PBEsol predicts that VWN2 [Imm2] (-1% uniaxial strain along [100]) has a volume of 9.3 Å³ per atom.
r2SCAN gives CdCs4F12Ni3 [#166] a volume of 16.6 Å³ per atom. Measurements on it find a volume of 16.70 Å³/atom (diffraction).
MACE-MPA-0 (machine-learned potential) gives CrNaSe2 [#166] (biaxially strained by +1% in the (0001) plane) a volume of 21.6 Å³ per atom. As measured, unstrained CrNaSe2 (R-3m) has a volume of 20.34 Å³/atom (4 K, diffraction).
PBE gives K [#225] a volume of 73.4 Å³ per atom. Measurements on K (Im-3m) find a volume of 71.77 Å³/atom (66 K, diffraction).